Simulation summary

| Crystal | Symmetry | System | Functional | Remark | Result | lab value |
|---|---|---|---|---|---|---|
| Sc2Te | P-3m1 | - | MACE-MPA-0 (machine-learned potential) | - | G_H 29.09 GPa; polycrystalline Young's modulus (Hill) 73.02 GPa; single-crystal elastic constant C11 82.46 GPa; single-crystal elastic constant C12 17.04 GPa; single-crystal elastic constant C13 39.20 GPa; single-crystal elastic constant C33 103.7 GPa | - |
| RbBrCl2 | R-3m | - | r²SCAN | - | elastic Debye temperature θ_D 149.2 K | - |
| Al5InP4As2 | P3m1 | - | HSE06 | - | computed band gap 1.20 eV | - |
| Mg3Sn3Se5Te | P3m1 | - | LDA | doubtful: it includes the strain energy of another functional's geometry | formation energy per atom -0.58 eV atom⁻¹ | - |
| BiIn2YSeS3 | Pm | - | r²SCAN | - | formation energy per atom -1.01 eV atom⁻¹ | - |
| Lu2TeS | R-3m | - | r²SCAN | - | phonon resistivity ρ_ph perpendicular to c at T = 300 K 47.98 μΩ·cm; c-axis electron-phonon resistivity at 300 K 210.4 μΩ·cm; electron-phonon coupling strength λ 0.345; average distance an electron travels between collisions at 300 K 9.460 nm | - |
| Pd2Cl5F3 | Cm | -2.4% biaxial strain in the (001) plane | r²SCAN | without LO-TO splitting | highest-frequency Γ mode without LO–TO splitting 626 1/cm | - |
| silver tetraiodocadmate | P-42m | - | optB88-vdW | - | CBM effective mass 0.24 m0 | - |
| Sc3Se2S | Immm | -1% uniaxial strain along [001] | HSE06 | - | cell volume per atom 19.2 A^3/atom | - |
| Ba4SbTe2Cl | I4/mmm | - | HSE06 | - | formation energy per atom -1.93 eV atom⁻¹ | - |
| SrLaPt2P2 | P-3m1 | - | LDA | - | density of states within about 0.2 eV of the Fermi energy 0.223 states/eV per atom | - |
| HgMgS2 | Pmc2_1 | - | r²SCAN | without LO-TO splitting | highest-frequency Γ mode without LO–TO splitting 349 1/cm | - |
| AuPtAl2Ba | I4mm | - | HSE06 | - | cell volume per atom 22.6 A^3/atom | - |
| PtCs2STe | Imm2 | - | PET-OMat-S+D3(BJ) (machine-learned potential) | - | cell volume per atom 33.0 A^3/atom | - |
| InSiCN | P3m1 | - | r²SCAN | - | S-wave velocity of the polycrystalline material 4.349 km/s; elastic Debye temperature θ_D 617.5 K | - |
| NiAu2Cu | Pmmm | - | LDA | - | computed band gap 0.00 eV | - |
| Y2BaSi6 | R-3m | - | PBEsol | doubtful | density of states within about 0.2 eV of the Fermi energy 0.518 states/eV per atom | - |
| Ga2AsSb | P3m1 | at 8 GPa | GAM | - | cell volume per atom 24.7 A^3/atom | - |
| PCl3 | P-1 | - | HSE06+D3(BJ) | - | min. optical phonon freq. at Γ (imag. as negative) 28.28 1/cm | - |
| zinc-blende SiGe | - | +4.5% shear strain between [001] and [110] | r²SCAN | - | average nearest-neighbor distance 2.376 Å; min. Si–1NN distance 2.376 Å; maximum distance from Si to its first-shell neighbors 2.427 Å | - |
| In3Er2La | P4/mmm | - | LDA | - | density of states within about 0.2 eV of the Fermi energy 3.760 states/eV per atom; spin polarization near the Fermi level -82.24 %; highest spin moment of any atom 2.375 Bohr magnetons | - |
| In2Ni2Co | P3m1 | - | r²SCAN | doubtful | cell volume per atom 15.8 A^3/atom | - |
| scheelite-type scandium orthovanadate | I4_1/a | - | r²SCAN | - | computed band gap 2.73 eV | ScVO4 (I41/amd): optical gap = 3.49 eV (77 K, lowest band of the luminescence excitation spectrum) |
| Si3C | Imm2 | - | PBEsol | without LO-TO splitting | highest-frequency Γ mode without LO–TO splitting 657 1/cm | - |